Calculated properties

trigonal CdSb<sub>2</sub> (space group No. 164) / r²SCAN / resistivity ρ at 300 K: 26.4 μΩ cm
La2S3 (space group R-3c) / GGA-PBEsol / mean atomic volume: 28.5 Å3/atom [experiment: La2S3 (Pnma): volume 25.78 Å³/atom (diffraction)]
cubic ordered Ge<sub>0.125</sub>Si<sub>0.875</sub>C (space group No. 216) / vdW-DF2 / mean atomic volume: 11.1 Å3/atom
MgHgZn2Te4 (space group P-4m2) / HSE / ρ: 5.670 g/cc / average nearest-neighbor distance: 2.711 Å / lattice parameter a: 4.467 Å / lattice parameter c: 12.71 Å / ⟨d<sub>NN</sub>⟩ (Mg site, 4-fold coordination): 2.786 Å
monoclinic WLuCa<sub>2</sub>O<sub>6</sub> (space group No. 12) / r²SCAN+D3(BJ)-ATM / DOS within ~0.2 eV of E<sub>F</sub>: 0.447 states/eV per atom
monoclinic ordered Hf<sub>0.5</sub>Ti<sub>0.5</sub>O<sub>2</sub> (space group No. 13), on the lattice of HfZrO4 / r²SCAN / calculated direct band gap: 3.076 eV
cubic rubidium hexaiodotellurate (space group No. 225), on the lattice of Cs2TeI6 / r²SCAN / average nearest-neighbor distance: 3.235 Å / ⟨d<sub>NN</sub>⟩ (Rb site, 12-fold coordination): 4.207 Å
orthorhombic ordered Si<sub>0.5</sub>Ge<sub>0.5</sub> (space group No. 69), -1.5% biaxial strain in the (001) plane, other dimensions held / r²SCANh / calculated energy band gap: 0.47 eV [experiment: Si0.5Ge0.5 (alloy, amorphous): optical gap 1.43 eV (film, hydrogenated a-Si,Ge:H, about 50 at.% Ge, magnetron sputtered, Tauc plot)]
orthorhombic ordered Mg<sub>0.5</sub>Zn<sub>0.5</sub>Te (space group No. 26) / PBE0 / calculated energy band gap: 3.24 eV
CrB-type vanadium monoboride, -1.6% uniaxial strain along [010] / GGA-PBEsol (remark: without LO-TO splitting) / highest-frequency Γ mode without LO–TO splitting: 799 cm-1
Ge2N2O (space group Cmc21), +2% uniaxial strain along [010], other dimensions held / r²SCAN / energy relative to the unstrained structure: 2.818 meV/atom / tension-positive uniaxial stress: 3.435 GPa
rhombohedral MgCaS<sub>2</sub>O<sub>8</sub> (space group No. 148) / GGA-PBEsol (remark: doubtful) / electron effective mass m*: 0.49 m₀
monoclinic Y<sub>4</sub>GaInSb<sub>6</sub> (space group No. 8) / GGA-PBEsol / formation enthalpy: -0.50 eV per atom
monoclinic BiAuSr<sub>2</sub>O<sub>6</sub> (space group No. 12) / HSE / calculated direct band gap: 3.086 eV
trigonal Ga<sub>2</sub>Cu<sub>2</sub>ScLa (space group No. 164), at 3 GPa / HSE / calculated energy band gap: 0.00 eV
tetragonal ordered Cs<sub>0.5</sub>Li<sub>0.5</sub>I (space group No. 129), +3% uniaxial strain along [001], other dimensions held / GAM / calculated energy band gap: 2.95 eV
tetragonal Ag<sub>2</sub>BaO<sub>2</sub> (space group No. 141) / Hartree-Fock / mean atomic volume: 20.7 Å3/atom
trigonal RuMn<sub>2</sub>C<sub>6</sub>As<sub>6</sub> (space group No. 162) / N12 / magnetic moment per atom: 0.67 μB/atom
zinc-blende BeSe (space group F-43m), -0.5% biaxial strain in the (001) plane / PET-OMat-S (machine-learned potential) / energy relative to the unstrained structure: 0.417 meV/atom / half-trace of the in-plane stress tensor (compression negative): -0.736 GPa
La6As2SbP3 (space group C2/m) / r²SCAN / DOS within ~0.4 eV of E<sub>F</sub>: 0.113 states/eV per atom / highest zone-center phonon frequency of the computed cell: 237.6 cm-1
trigonal CdPt<sub>2</sub> (space group No. 164), on the lattice of Pt2Ag / MS0 / DOS within ~0.2 eV of E<sub>F</sub>: 0.468 states/eV per atom / average Fermi velocity: 7.150 10⁵ m/s
BaAuIn2Ge (space group I4mm) / GGA-PBEsol / K<sub>0</sub>: 58 GPa
cubic ScSeCl (space group No. 216) / SevenNet-0+D3(BJ) (machine-learned potential) / C<sub>11</sub>: 139.7 GPa / C<sub>12</sub>: 25.64 GPa / C<sub>44</sub>: -2.13 GPa
cubic InNb<sub>6</sub>Ta (space group No. 200) / GGA-PBEsol / Hill-averaged Poisson ratio: 0.327 / polycrystalline longitudinal elastic wave velocity v<sub>l</sub>: 5.269 km s⁻¹ / shear sound speed (polycrystalline): 2.673 km s⁻¹ / Debye temperature (elastic): 340.2 K